Formula & Space group & System & Theory & Remark & Result & measured \\
\hline
cubic ordered Sc$_{0.75}$Al$_{0.25}$N & Pm$\bar{3}$m, cubic & at a pressure of 10 GPa & r²SCAN & - & calculated smallest direct gap 0.729 eV & - \\
monoclinic Ge$_2$TiF$_8$ & C2/m, monoclinic & - & TASK & - & calculated smallest direct gap 3.331 eV & - \\
orthorhombic Ga$_2$AlBP$_4$ & Amm2, orthorhombic & -4.5% [010] uniaxial strain, lateral dimensions fixed & HSE06 & - & calculated smallest direct gap 1.490 eV & - \\
RhNaCs$_2$F$_6$ & No. 225 & - & HSE06 & - & calculated smallest direct gap 4.405 eV & - \\
Zn5S4Se & R3m & - & revPBE0 & - & calculated smallest direct gap 3.366 eV & - \\
trigonal ScInW$_2$O$_8$ & P$\bar{3}$m1, trigonal & at a pressure of 2 GPa & HSE06 & - & calculated smallest direct gap 4.019 eV & - \\
trigonal K$_3$H$_2$Br & P$\bar{3}$m1, trigonal & - & HSE06 & - & calculated smallest direct gap 4.843 eV & - \\
trigonal Tl$_2$ZrF$_6$ & P$\bar{3}$m1, trigonal & +3% biaxial strain in (0001), no Poisson relaxation & LDA & - & calculated smallest direct gap 4.919 eV & - \\
cuprite (Cu$_2$O) & - & +3% biaxial strain in (111), no Poisson relaxation & GLLB-SC & - & calculated smallest direct gap 0.919 eV & unstrained Cu2O (cuprite, Pn-3m): band gap 2.0 eV \\
alpha-quartz SiO2 & P3221 & +2% biaxial strain in the (0001) plane, other dimensions held & r²SCAN+D4 & - & calculated smallest direct gap 6.771 eV & unstrained SiO2 (P42/mnm): optical gap 8.75 eV (single crystal, 290 K, optical absorption threshold) \\
rhombohedral Cd$_7$S$_2$Te$_5$ & R3m, rhombohedral & - & PBE0+SOC & - & calculated smallest direct gap 1.278 eV & - \\
I8BrCl3 & P1 & -2.25% biaxial strain in the (100) plane & DD-r²SCANH & - & calculated smallest direct gap 2.651 eV & - \\
zinc blende MgSe & - & strained +2.4% in shear between [001] and [110] & r²SCAN & - & calculated smallest direct gap 3.257 eV & unstrained MgSe (zinc blende, F-43m): band gap 4.05 eV (300 K) \\
tetragonal NaBiOTe & P4/nmm, tetragonal & - & HSE06 & - & calculated smallest direct gap 1.235 eV; orientationally averaged effective hole mass (harmonic average) 0.492 m₀ & - \\
hexagonal BaHSBr & P6$_3$mc, hexagonal & fixed BaHSI cell & PBEsol & - & calculated smallest direct gap 3.829 eV & - \\
brownmillerite-type Sr$_2$In$_2$O$_5$ & - & +0.8% strain applied along the [100] axis & DSH & - & calculated smallest direct gap 3.572 eV & - \\
KLaTi2O6 & C2/m & - & DD-r²SCANH+SOC & - & calculated smallest direct gap 6.530 eV & - \\
Bi4TeSe5 & Cm & - & HSE06+D3(BJ) & - & calculated smallest direct gap 0.447 eV & - \\
K2NiF4-type Ba$_2$SnO$_4$ & - & +3% strain applied along the [100] axis & HSE06 & - & calculated smallest direct gap 4.600 eV & - \\
Ga3Al5P8 & P3m1 & - & HSE06 & - & calculated smallest direct gap 2.571 eV & - \\
K2TlCl3 & Immm & +1.5% biaxial strain in the (100) plane, other dimensions held & HSE06 & - & calculated smallest direct gap 4.968 eV; energy relative to the unstrained structure 1.830 meV per atom; ⟨σ$_∥$⟩ (tension positive) 0.572 GPa & - \\
monoclinic TlAuI$_2$ & C2/m, monoclinic & -0.5% strain applied along the [001] axis & PBEsol & - & calculated smallest direct gap 1.859 eV & - \\
orthorhombic InGa$_3$As$_2$Sb$_2$ & Amm2, orthorhombic & at a pressure of 4 GPa & B3LYP+SOC & doubtful: the run may have ended in a false, metastable or unconverged electronic or spin state & calculated smallest direct gap 0.532 eV & - \\
AlScN2 & C2/m & +1.5% biaxial strain in the (100) plane & HSE06 & - & calculated smallest direct gap 2.445 eV & - \\
tetragonal YGe$_2$NbO$_8$ & I$\bar{4}$, tetragonal & fixed ScGe$_2$NbO$_8$ cell & HSE06 & - & calculated smallest direct gap 4.782 eV & - \\
monoclinic LaAlSe$_2$ & P2$_1$, monoclinic & - & PBE0 & - & calculated smallest direct gap 1.954 eV; shear modulus (VRH average) 38.24 GPa; E$_{VRH}$ 93.49 GPa; Poisson's ratio (Hill) 0.223; polycrystalline longitudinal elastic wave velocity v$_l$ 4.450 km/s; shear sound speed (polycrystalline) 2.658 km/s & - \\
RbSnInBr4Cl2 & C2 & -0.8% biaxial strain in the (001) plane & HSE06 & - & calculated smallest direct gap 3.383 eV & - \\
triclinic K$_2$SnSe$_3$ & P$\bar{1}$, triclinic & -1.5% biaxial strain in (001), no Poisson relaxation & HSE06 & - & calculated smallest direct gap 2.643 eV & - \\
monoclinic Cs$_2$Cd$_2$SnTe$_4$ & C2/m, monoclinic & -2% strain applied along the [100] axis & HISS & - & calculated smallest direct gap 2.205 eV & - \\
Al3P2As & I-4m2 & +1.5% biaxial strain in the (001) plane, other dimensions held & HSE06 & - & calculated smallest direct gap 2.610 eV; energy relative to the unstrained structure 5.496 meV per atom; ⟨σ$_∥$⟩ (tension positive) 2.748 GPa & - \\
monoclinic Na$_2$Sc$_2$S$_3$Te & C2, monoclinic & - & HSE06 & - & calculated smallest direct gap 3.502 eV & - \\
monoclinic CdBr$_3$ & C2, monoclinic & - & r²SCAN & doubtful: it relaxed to a cell whose proportions differ from the given one's by over 8% & calculated smallest direct gap 2.604 eV & - \\